{"compound": "TaMnIrNi", "space_group": "Pmmm", "method": "DFT (LDA)", "magnetic moment [μ_B/atom]": 0.5}
{"compound": "Sn2ZrSe6", "space_group": "R-3, no. 148", "system": "-3.6% biaxial strain parallel to (0001)", "method": "HSE06+D3(BJ)", "calculated direct band gap [eV]": 1.300, "elastic strain energy [meV atom⁻¹]": 27.44, "average in-plane stress (tensile positive) [GPa]": -5.232}
{"compound": "RhIn2", "space_group": "I4/mcm, no. 140", "method": "PBEsol+DMFT", "calculated energy gap [eV]": 0.0}
{"compound": "Hf3ZrPd2", "space_group": "P4mm, no. 99", "method": "DFT-r2SCAN", "ΔH_f [eV/atom]": -0.5}
{"compound": "TiRh7", "space_group": "Fm-3m, no. 225", "method": "vdW-DF3-opt1", "lowest zone-center optical phonon frequency (negative if imaginary) [cm-1]": 119.5}
{"compound": "LuZnPO", "space_group": "R-3m, no. 166", "system": "uniaxial strain ∥ [1-100]: -2.4%", "method": "DFT-PBEsol", "lowest zone-center optical phonon frequency (negative if imaginary) [cm-1]": 80.70}
{"compound": "α-gallium nitride", "system": "+1% biaxial strain parallel to (10-10)", "method": "Tersoff (force field)", "atomic volume [Å^3/atom]": 12, "lab value": "unstrained GaN (P63mc): volume 11.52 Å³/atom (diffraction)"}
{"compound": "Zr4CoPd", "space_group": "P4/mmm, no. 123", "method": "DFT-r2SCAN", "atomic volume [Å^3/atom]": 19}